First-principles data

monoclinic GaCdCuS3 [Cm]
functional: strained cells' stresses (r²SCAN)
longitudinal modulus, as AMSET was given it: 111 GPa

orthorhombic SnPtTe [Pca21]
functional: r²SCAN+rVV10
bulk modulus: 112 GPa

CsCl-type AlSc
functional: r²SCAN, with independent particles
film's extinction coefficient k at 193 nm: 2.79
film's refractive index n at 193 nm: 1.81

orthorhombic Sn2Au7Ca3Ge2 [Imm2]
functional: r2SCAN
formation energy: -0.55 eV/atom

tetragonal BeCaTe2 [I-42d]
functional: r2SCAN
density: 4.37 g/cm³
energy above competing phases: 196 meV/atom
cohesive energy: 3.60 eV/atom

monoclinic TiCu2Te3 [C2/m]
functional: r2SCAN
transmittance of daylight through a film 200 nm thick: 0.00 %
plasmonic quality −ε1/ε2 at 555 nm: 0.00
reflectance at 555 nm: 41 %
contrast of the reflectance between polarisations at 555 nm: 3 points

tetragonal GaScZnO4 [P4122]
functional: r²SCAN+rVV10
volume: 11.0 Å³/atom

rhombohedral AlZnPSe [R3m]
functional: HSE06
theoretical least direct gap: 3.16 eV

triclinic Nb4Na3O12 [P1]
functional: r2SCAN
density: 4.37 g/cm³
energy above competing phases: 81 meV/atom

cubic PdSc [Pm-3m]
functional: r²SCAN+rVV10
formation energy: -0.90 eV/atom
experiment: formation enthalpy -179 kJ/mol

Y3VO6 [Ibca]
functional: r2SCAN
volume: 13.7 Å³/atom

rhombohedral GaCdAsS [R3m]
functional: r2SCAN
lattice thermal conductivity along a at 300 K by the Boltzmann equation in r2SCAN: 14.62 W/(m K)
lattice thermal conductivity along b at 300 K by the Boltzmann equation in r2SCAN: 14.62 W/(m K)
lattice thermal conductivity along c at 300 K by the Boltzmann equation in r2SCAN: 12.13 W/(m K)
free path beyond which half of the heat is carried at 300 K by the Boltzmann equation in r2SCAN: 106.8 nm
mean lattice thermal conductivity with one isotope of each element at 300 K by the Boltzmann equation in r2SCAN: 14.25 W/(m K)
share of the heat-carrying phonons' scattering that is by four-phonon collisions at 300 K by the Boltzmann equation in r2SCAN: 16.0 %

orthorhombic ScYSe3 [Cmcm]
functional: Boltzmann equation in r²SCAN+rVV10
share of the lattice thermal conductivity that is tunnelling between modes at 300 K by the Boltzmann equation in r2SCAN: 8.22 %
ratio of the best direction's lattice thermal conductivity to the worst's at 300 K by the Boltzmann equation in r2SCAN: 1.91
lattice thermal conductivity in its worst direction at 300 K by the Boltzmann equation in r2SCAN: 1.85 W/(m K)
mean width of the phonons, as a share of their frequency, at 300 K by the Boltzmann equation in r2SCAN: 1.98 %
mean lattice thermal conductivity at 300 K by the Boltzmann equation in r2SCAN: 2.43 W/(m K)

Gd2CCl [P63/mmc]
functional: r2SCAN
share of the positive part of the expansion at 300 K that modes with a negative Grüneisen parameter cancel, by r2SCAN: 0.00 %
mean linear thermal expansion at 300 K in the full quasi-harmonic approximation by r2SCAN: 14.5 10⁻⁶/K
product of Young's modulus and the square of r2SCAN's mean linear expansion at 300 K: 21.0 J/(m³ K²)

Mo2N [I41/amd]
functional: r2SCAN
shear modulus: 94 GPa
Young's modulus: 257 GPa
experiment: Mo2N (fcc, Fm-3m): Young's modulus 401 GPa (film, nanoindentation)

tetragonal HgTh2 [I4/mcm]
functional: r²SCAN, with independent particles
film's extinction coefficient k at 365 nm: 2.76
film's refractive index n at 365 nm: 1.31

orthorhombic yttrium indium oxide (YInO3) [Ibca]
functional: HSE06
theoretical least direct gap: 3.62 eV

hexagonal Sn4Pd6Sr [P-6m2], (20-21) face
functional: r²SCAN+rVV10
surface energy: 1.17 J/m2

tetragonal MgAg2GeO4 [I-4]
functional: G0W0 from r²SCAN (with r²SCAN's spin-orbit coupling added)
theoretical least direct gap by G0W0 with spin-orbit coupling: 2.46 eV
theoretical excess of the least direct gap over the band gap by G0W0 with spin-orbit coupling: 0.19 eV

MgNb2O6 [Pbcn]
functional: HSE06
lattice thermal conductivity along a at 300 K by the Boltzmann equation in HSE06: 4.73 W/(m K)
lattice thermal conductivity along b at 300 K by the Boltzmann equation in HSE06: 4.58 W/(m K)
lattice thermal conductivity along c at 300 K by the Boltzmann equation in HSE06: 7.70 W/(m K)
free path beyond which half of the heat is carried at 300 K by the Boltzmann equation in HSE06: 31.1 nm
mean lattice thermal conductivity with one isotope of each element at 300 K by the Boltzmann equation in HSE06: 5.70 W/(m K)
share of the heat-carrying phonons' scattering that is by four-phonon collisions at 300 K by the Boltzmann equation in HSE06: 3.4 %

tetragonal strontium copper tellurate (Sr2CuTeO6) [I4/m]
functional: r2SCAN
volume: 12.6 Å³/atom
experiment: volume 12.49 Å³/atom (diffraction)

ScHf3 [Cmcm], (130) surface
functional: r2SCAN
work function: 3.22 eV

monoclinic Te3Se [C2/m]
functional: rev-vdW-DF2
formation energy: 0.04 eV/atom

Y2Co2In [Cmmm]
functional: r2SCAN
mean ε2 of the transitions between bands from 800 to 2500 nm: 38.0
mean absorption of a small sphere in water from 700 to 1350 nm: 5.4 μm² per μm³
mean absorption of a small sphere in water from 400 to 700 nm: 17.0 μm² per μm³

Cd3BeS4 [I-42m]
functional: ensemble Monte Carlo (on r²SCAN's valleys corrected by HSE06)
mean velocity of electrons over their first 50 nm at 100 kV/cm: 1.96 10⁷ cm/s
drift velocity of electrons at 100 kV/cm: 1.97 10⁷ cm/s

Cu6SnGe [Pmm2]
functional: r2SCAN
width of the hyperbolic range of photon energy: 0.00 eV
chroma C*: 5
lightness L*: 79
redness a*: -3
yellowness b*: -4
least plasma energy over polarisations: 6.48 eV

trigonal AlSiO3 [P-31m], temperature: 300, mass of: Al, mass: 69.7
functional: Boltzmann equation in r²SCAN, with Al's mass set to 69.7
mean lattice thermal conductivity at 300 K by the Boltzmann equation in r2SCAN, with one element's mass changed: 53.85 W/(m K)
lattice thermal conductivity in its best direction at 300 K by the Boltzmann equation in r2SCAN, with one element's mass changed: 64.00 W/(m K)
lattice thermal conductivity in its worst direction at 300 K by the Boltzmann equation in r2SCAN, with one element's mass changed: 33.57 W/(m K)
ratio of the best direction's lattice thermal conductivity to the worst's at 300 K by the Boltzmann equation in r2SCAN, with one element's mass changed: 1.91
mean lattice thermal conductivity with one isotope of each element at 300 K by the Boltzmann equation in r2SCAN, with one element's mass changed: 53.99 W/(m K)
mean width of the phonons, as a share of their frequency, at 300 K by the Boltzmann equation in r2SCAN, with one element's mass changed: 0.70 %

monoclinic BiTeS3 [P21/m]
functional: r²SCAN+rVV10
theoretical band gap: 0.00 eV

tetragonal Mg5Y4Sr [P4/mmm]
functional: r2SCAN
formation energy: -0.09 eV/atom

TbPO4 [I41/amd]
functional: r2SCAN
shear modulus: 65 GPa
Young's modulus: 170 GPa

rhombohedral indium sulfide (In2S3) [R-3c], (0001) face
functional: r²SCAN+rVV10
ionization energy: 6.96 eV

LiHg2GaS4 [I-42m]
functional: r2SCAN
theoretical least direct gap: 1.39 eV